Computed values

r2SCAN meta-GGA predicts that LuAg<sub>6</sub>O<sub>8</sub>Cl [#225] has an O quadrupolar coupling magnitude of 6.81 MHz and a highest O NQR frequency of 2.04 MHz.
r2SCAN shifted to the HSE06 gap predicts that La<sub>2</sub>YInO<sub>6</sub> [#14] has a direct absorption onset at α = 1 μm⁻¹ of 6.06 eV, a calculated absorption onset relative to the band gap of 0.37 eV, a direct absorption onset at α = 10 μm⁻¹ of 6.27 eV, a linear absorption coefficient (direct transitions, 589 nm) of 0.00 per μm and a η<sub>max</sub> of an ideal 0.5 μm thick solar cell (direct transitions only) of 0.0 %.
r2SCAN meta-GGA predicts that Sr<sub>2</sub>YPtO<sub>6</sub> [#225] has a color coordinate L* of 38, a CIELAB red-green coordinate a* of 4, a CIELAB b* of -3 and a chroma (C*<sub>ab</sub>) of 6.
r2SCAN meta-GGA gives Ti<sub>5</sub>VGa<sub>2</sub> [#115] a mean Bader atomic volume of titanium of 13.3 Å³, a mean Bader atomic volume of vanadium of 15.9 Å³ and a mean Bader atomic volume of gallium of 22.3 Å³.
r2SCAN+rVV10 gives Ca<sub>3</sub>NBr<sub>3</sub> [#11] an occupation n_2p per N atom of 4.9, a VBM-referenced center of mass of the occupied N 2p partial DOS of -0.29 eV, an occupation n_4p per Br atom of 5.7 and a VBM-referenced center of mass of the occupied Br 4p partial DOS of -2.89 eV.
r2SCAN meta-GGA predicts that Si [Cmcm] has a mean Bader atomic volume of silicon of 22.1 Å³.
HSE06 hybrid DFT predicts that Os<sub>2</sub>NBr<sub>8</sub> [#2] has a calculated minimum direct band gap of 0.79 eV.
r2SCAN meta-GGA gives YScInAl [F-43m] a bare plasma frequency ω<sub>pl</sub> of 3.40 eV, a root-mean-square Fermi velocity of 4.91 ×10⁵ m/s and a λ × ρ<sub>0</sub> of 24.0 ×10⁻¹⁶ Ω m².
r2SCAN+rVV10 gives Tl<sub>2</sub>Ag<sub>2</sub>HfSe<sub>4</sub> [#12] a mean net atomic charge of Tl from Bader analysis of 0.57 e, a mean net atomic charge of Ag from Bader analysis of 0.23 e, a mean net atomic charge of Hf from Bader analysis of 2.10 e and a mean net atomic charge of Se from Bader analysis of -0.93 e.
r2SCAN meta-GGA gives BaAu<sub>3</sub>Sn<sub>4</sub> [#123] (remark: metallic, and in good metals electrons carry most of the heat) a bulk modulus divided by modulus of rigidity of 3.67, a longitudinal wave velocity of 3.12 km s⁻¹, a shear-wave speed c<sub>s</sub> of 1.40 km s⁻¹, a v<sub>m</sub> of 1.58 km s⁻¹, a Debye temp. of 159 K and a κ<sub>min</sub> of 0.38 W m⁻¹ K⁻¹.
r2SCAN shifted to the HSE06 gap gives Rb2PbCr2O8 [R-3m] a refractive index n (λ → ∞) of 2.05, a high-frequency dielectric constant of 4.21, an index of refraction at 589 nm of 2.14, an optical birefringence (λ → ∞) of 0.047, an optical birefringence at 589 nm of 0.078 and a reciprocal dispersive power of 16.
r2SCAN meta-GGA predicts that CsBe<sub>2</sub>F<sub>5</sub> [#5] has a cell volume per atom of 15.6 Å^3/atom. When CsBe2F5 (P4132) is measured, the volume is 15.62 Å³/atom (diffraction).
r2SCAN meta-GGA gives CrCo<sub>2</sub>Os [#63] a formation energy per atom of 0.11 eV atom⁻¹.
r2SCAN+rVV10 gives NbNi<sub>2</sub>TeSe<sub>2</sub> [#11] a mean net atomic charge of Ni from Bader analysis of 0.05 e, a mean net atomic charge of Nb from Bader analysis of 1.40 e, a mean net atomic charge of Te from Bader analysis of -0.36 e and a mean net atomic charge of Se from Bader analysis of -0.58 e.
r2SCAN meta-GGA predicts that YNiSb<sub>2</sub> [#129] has a principal EFG component V<sub>zz</sub> at the Y site of -1.99 ×10²¹ V/m², an Y quadrupolar asymmetry parameter η<sub>Q</sub> of 0.00, a principal EFG component V<sub>zz</sub> at the Ni site of 1.06 ×10²¹ V/m², a Ni quadrupolar asymmetry parameter η<sub>Q</sub> of 0.00, a Ni quadrupolar coupling magnitude of 4.14 MHz and a highest Ni NQR frequency of 2.07 MHz.
r2SCAN+rVV10 shifted to the HSE06 gap gives Rb4ZnSb2 [R-3m] a refractive index n (λ → ∞) of 2.32, a high-frequency dielectric constant of 5.37, an index of refraction at 589 nm of 2.93, an optical birefringence (λ → ∞) of 0.520, an optical birefringence at 589 nm of 0.938 and a direct absorption onset at α = 1 μm⁻¹ of 2.11 eV.